Computed values

## PbNiO3 in Pnma
PBE+U results
maximum magnetic moment on an individual atom: 1.68 μB
net magnetization: 0.00 T
E(lowest non-FM order) − E(FM): -35 meV per magnetic atom

## NaCaFe4P4 in No. 65
r²SCAN+rVV10 results
maximum magnetic moment on an individual atom: 1.55 μB
net magnetization: 0.00 T
absolute value of the spin polarization at EF: 0.0 %
E(lowest non-FM order) − E(FM): -44.6 meV per magnetic atom

## CsRuCl6 in R-3m
r2SCAN meta-GGA results
remark: the magnetic order is undecided
maximum magnetic moment on an individual atom: 1.79 μB

## NiVO4 in No. 15
r²SCAN+U results
remark: the magnetic order is undecided
maximum magnetic moment on an individual atom: 1.07 μB
net magnetization: 0.17 T
E(lowest non-FM order) − E(FM): 1 meV per magnetic atom

## Li2MnWO6 in No. 146
r²SCAN+U results
maximum magnetic moment on an individual atom: 2.53 μB
net magnetization: 0.00 T
E(lowest non-FM order) − E(FM): -2 meV per magnetic atom

## Rb2LiFeMo3O12 in No. 62
r²SCAN+U results
maximum magnetic moment on an individual atom: 4.01 μB
net magnetization: 0.00 T
E(lowest non-FM order) − E(FM): -1 meV per magnetic atom

## CoTaF6 in Fm-3m
r²SCAN+U results
maximum magnetic moment on an individual atom: 1.95 μB
net magnetization: 0.00 T
E(lowest non-FM order) − E(FM): -1 meV per magnetic atom

## LiCrTeS in No. 109
DFT (PBE) results
maximum magnetic moment on an individual atom: 2.79 μB
net magnetization: 0.00 T
E(lowest non-FM order) − E(FM): -24 meV per magnetic atom

## V2Si2B2O8(BO3) in No. 155
DFT (PBE) results
maximum magnetic moment on an individual atom: 1.89 μB
net magnetization: 0.33 T
absolute value of the spin polarization at EF: 100 %
E(lowest non-FM order) − E(FM): 0.0 meV per magnetic atom

## LiAcTc2O6 in R-3
r2SCAN meta-GGA results
maximum magnetic moment on an individual atom: 1.50 μB
net magnetization: 0.00 T
E(lowest non-FM order) − E(FM): -296 meV per magnetic atom

## CaMoF5 in No. 15
DFT (PBE) results
maximum magnetic moment on an individual atom: 1.64 μB
net magnetization: 0.00 T
E(lowest non-FM order) − E(FM): -11 meV per magnetic atom

## hexagonal Sc3In in No. 194
DFT (PBE) results
maximum magnetic moment on an individual atom: 0.34 μB
net magnetization: 0.18 T
absolute value of the spin polarization at EF: 45 %
E(lowest non-FM order) − E(FM): 5 meV per magnetic atom
experiment: ordered moment 0.066 μB (for Sc, magnetisation), saturation moment per atom 0.038 μB (approximate)

## potassium hexachloromolybdate(IV) (K2MoCl6) in No. 139
r2SCAN meta-GGA results
maximum magnetic moment on an individual atom: 1.34 μB
net magnetization: 0.00 T

## Ac2NiFeO6 in No. 225
r2SCAN meta-GGA results
maximum magnetic moment on an individual atom: 3.29 μB
net magnetization: 0.00 T
absolute value of the spin polarization at EF: 0.0 %
E(lowest non-FM order) − E(FM): -13.5 meV per magnetic atom

## NiVO(OH)4·H2O in No. 1
DFT (PBEsol) results
maximum magnetic moment on an individual atom: 1.44 μB
net magnetization: 0.00 T
E(lowest non-FM order) − E(FM): -50 meV per magnetic atom

## Cs3CrF5 in No. 127
r2SCAN meta-GGA results
remark: the magnetic order is undecided
maximum magnetic moment on an individual atom: 3.07 μB
net magnetization: 0.24 T
E(lowest non-FM order) − E(FM): 0.0 meV per magnetic atom

## FeAlBO4 in No. 62
r²SCAN+U results
maximum magnetic moment on an individual atom: 3.45 μB
net magnetization: 0.00 T
E(lowest non-FM order) − E(FM): -11 meV per magnetic atom

## WFeB in No. 62
DFT (PBE) results
maximum magnetic moment on an individual atom: 1.17 μB
net magnetization: 0.00 T
absolute value of the spin polarization at EF: 0.0 %
E(lowest non-FM order) − E(FM): -18 meV per magnetic atom
experiment: ordered moment 0.8 μB (for Fe, 8 K, neutron powder diffraction)

## AlReTcO6 in No. 102
r2SCAN meta-GGA results
maximum magnetic moment on an individual atom: 1.08 μB
net magnetization: 0.00 T

## chromium(II,III) fluoride (Cr2F5) in No. 2
r2SCAN meta-GGA results
maximum magnetic moment on an individual atom: 2.98 μB
net magnetization: 0.96 T
E(lowest non-FM order) − E(FM): 9 meV per magnetic atom
experiment: Cr2F5 (C2/c): ordered moment 3.59 μB (for Cr, 2 K, neutron powder diffraction)

## Th2PaO6 in No. 71
r2SCAN meta-GGA results
maximum magnetic moment on an individual atom: 0.73 μB
net magnetization: 0.00 T
E(lowest non-FM order) − E(FM): -9 meV per magnetic atom

## Ba2LuWO6 in No. 166
r²SCAN+U results
maximum magnetic moment on an individual atom: 0.44 μB
net magnetization: 0.00 T

## Cs2KCrBr6 in No. 14
DFT (PBE) results
maximum magnetic moment on an individual atom: 2.80 μB
net magnetization: 0.00 T
E(lowest non-FM order) − E(FM): -1 meV per magnetic atom

## BaMnCuSb2 in I-4m2
DFT (PBE) results
maximum magnetic moment on an individual atom: 3.68 μB
net magnetization: 0.36 T
absolute value of the spin polarization at EF: 78 %
E(lowest non-FM order) − E(FM): 53 meV per magnetic atom

## Eu3Pt7B2 in No. 166
r2SCAN meta-GGA results
maximum magnetic moment on an individual atom: 6.82 μB
net magnetization: 1.19 T
absolute value of the spin polarization at EF: 64 %
E(lowest non-FM order) − E(FM): 14 meV per magnetic atom

## RbKMnAl4O9 in Cmcm
r²SCAN+U results
maximum magnetic moment on an individual atom: 2.62 μB
net magnetization: 0.00 T
E(lowest non-FM order) − E(FM): -2 meV per magnetic atom

## NaTlPdF6 in No. 163
r2SCAN meta-GGA results
maximum magnetic moment on an individual atom: 1.40 μB
net magnetization: 0.00 T
E(lowest non-FM order) − E(FM): -11 meV per magnetic atom

## U9B2N9 in Cmmm
r2SCAN meta-GGA results
maximum magnetic moment on an individual atom: 1.56 μB
net magnetization: 0.00 T
absolute value of the spin polarization at EF: 0.0 %

## Ni2PdO3 in P-3m1
r²SCAN+U+rVV10 results
maximum magnetic moment on an individual atom: 1.62 μB
net magnetization: 0.00 T

## Sr3CoO5 in No. 215
r²SCAN+U results
maximum magnetic moment on an individual atom: 2.99 μB
net magnetization: 0.00 T
E(lowest non-FM order) − E(FM): -1 meV per magnetic atom

## GdRh3B in Pm-3m
DFT (PBE) results
maximum magnetic moment on an individual atom: 6.95 μB
net magnetization: 0.00 T
absolute value of the spin polarization at EF: 0.0 %
E(lowest non-FM order) − E(FM): -1 meV per magnetic atom
experiment: saturation moment per atom 1.384 μB (cubic perovskite, powder, in a saturating field, SQUID magnetometry)

## LiNiFeO3 in C2/m
r²SCAN+U results
maximum magnetic moment on an individual atom: 3.96 μB
net magnetization: 0.00 T
E(lowest non-FM order) − E(FM): -128 meV per magnetic atom